rock-salt TaC (Fm-3m, cubic); optB88-vdW; volume per atom: 11 Å³ per atom [measured: volume = 11.04 Å³/atom (diffraction)]